DFT results

compound & space group & case & method & volume [Å³ per atom] & experimental value \\
\hline
TaAlSi & No. 63 & - & GGA-PBEsol & 15.2 & - \\
AcN & No. 186 & - & r²SCAN & 24.9 & - \\
HgGe5Si2As2 & I-4m2 & - & r²SCAN & 23.1 & - \\
Sr₅Cu₆O₁₄ & No. 2 & - & r²SCAN+U & 14.3 & - \\
CaMnB₄ & No. 65 & - & r²SCAN & 9.7 & - \\
SrThAsP & No. 109 & - & r²SCAN+rVV10 & 28.1 & - \\
KAgMo₆S₆ & No. 174 & - & r²SCAN & 21.2 & - \\
CaTa3ON5 & P1 & - & r²SCAN & 12.2 & - \\
GeSe & No. 12 & - & r²SCAN & 29.6 & GeSe (Pnma): volume = 22.57 Å³/atom (diffraction) \\
NdZnSi & No. 187 & - & r²SCAN & 21.2 & - \\
Na₂SnCl₄ & No. 42 & - & r²SCAN+rVV10 & 26.0 & - \\
ZB GaAs & - & - & HSEsol & 22.3 & volume = 22.59 Å³/atom (diffraction) \\
Li3Sc7Ge4Mo12S42 & P1 & - & r²SCAN & 21.0 & - \\
Ba₁₂Hf₆Zr₅TiO₃₆ & No. 12 & - & r²SCAN & 14.5 & - \\
Ga7GeAs3S4 & Pm & - & r²SCAN+rVV10 & 22.1 & - \\
Ag₇O₈(SO₄) & No. 216 & - & r²SCAN & 12.4 & - \\
Cd₂ZnBr₆ & No. 162 & - & r²SCAN & 29.3 & - \\
ScSbTe₃ & No. 160 & - & r²SCAN & 32.2 & - \\
PdWO4 & Pnma & - & r²SCAN+U & 17.6 & - \\
Mg4BeSi10O25 & Ccc2 & - & r²SCAN & 13.8 & - \\
LaNi₂CuZn₂ & No. 65 & - & GGA-PBEsol & 15.3 & - \\
Cu₆ZnGe₂ & No. 189 & - & r²SCAN & 12.8 & - \\
Au2NbIrTe4 & P2/m & no spin & r²SCAN+rVV10 & 27.7 & - \\
W₂ReC₃ & No. 187 & - & r²SCAN & 10.2 & - \\
CaCuNiO₄ & No. 62 & - & r²SCAN & 9.9 & - \\
ScHf₂N₃ & No. 164 & - & r²SCAN & 11.5 & - \\
Ca₂Cu₉Zn₈ & No. 166 & - & r²SCAN & 14.5 & - \\
Rb₂Bi & No. 62 & - & r²SCAN & 46.3 & - \\
Bi2ZrO4F2 & I4/mmm & - & HSE06 & 13.2 & - \\
GaSbS & No. 62 & - & r²SCAN+rVV10 & 24.7 & - \\
Cu(BF4)F & P21/c & - & r²SCAN & 12.5 & - \\
AgPdAuSiSe₄ & No. 45 & - & rev-vdW-DF2 & 24.0 & - \\